First-principles data

[r²SCAN] Sc11Fe4In9 (Cmmm): closest Sc–Fe contact distance = 2.67 Å, closest Fe–In contact distance = 2.81 Å, closest Sc–In contact distance = 2.96 Å
[r²SCAN] intermetallic MnCu4Ga (Cmmm): ρλ along the worst axis = 12.1 ×10⁻¹⁶ Ω m², spin polarisation of the current = 52 %
[r2SCAN+rVV10] intermetallic LaAc2ThBi4 (P2/m): normalized first moment of the occupied Bi 6p projected density of states about EF = -2.44 eV
[r2SCAN+U+rVV10] rubidium strontium iron bromide RbSrFe2Br8 (P1): formation energy from the elements = -1.3 eV atom⁻¹
[r²SCAN] intermetallic Sc3NbCo8 (R3m): crystal density = 7.22 g cm⁻³
[r²SCAN] Nb2Mn3Pt (P63/mmc): free-carrier plasma frequency = 1.62 eV, √⟨v_F²⟩ = 1.49 ×10⁵ m/s, ρλ = 30.3 ×10⁻¹⁶ Ω m², minimum plasma energy ħω_p = 1.58 eV, highest plasma frequency ωp in any direction = 1.70 eV, resistivity × MFP along the best axis = 28.6 ×10⁻¹⁶ Ω m²
[r2SCAN+rVV10] Ag2BaGeSe2S2 (C2): size of the S NMR quadrupolar coupling CQ = 21.3 MHz, frequency of the uppermost S NQR line = 11.4 MHz
[r2SCAN+rVV10] AuBaGeTe3 (P2_1/m): number of 4p electrons per germanium atom in filled states = 2.2, number of 5s electrons per tellurium atom in filled states = 1.8, normalized first moment of the occupied Te 5s projected density of states about EF = -10.92 eV, number of 5p electrons per tellurium atom in filled states = 4.6, normalized first moment of the occupied Te 5p projected density of states about EF = -2.28 eV
[r2SCAN+U+rVV10] NiSO3·6H2O (R3): electron DOS effective mass = 37 m0, effective density of states for electrons at T = 300 K = 5.7e+21 per cm³, ΔE to next CB (same spin) = 0.00 eV, separation between the spin-up and spin-down conduction band minima = 0.91 eV, effective mass (holes) = 19 m0, density of states effective mass of holes = 12 m0
[r²SCAN] intermetallic Mg2Pd3 (C2/m): interband contribution to ε2 at 0.5 eV = 62, interband contribution to ε2 at 0.75 eV = 28, interband contribution to ε2 at 1 eV = 30, interband contribution to ε2 at 1.25 eV = 29, interband contribution to ε2 at 1.5 eV = 25, interband contribution to ε2 at 2 eV = 17
[HSE] Ag2GeS3 (P2_1/c): theoretical E_gap = 2.0 eV; vs experimental value: Ag2GeS3 (Cmc21): band gap 1.98 eV (optical absorption edge)
[r²SCAN] intermetallic LaRhPtGa2 (P4/nmm): C11 = 181 GPa, C12 = 104 GPa, C13 = 103 GPa, C33 = 178 GPa, C44 = 35.1 GPa, C66 = 32.5 GPa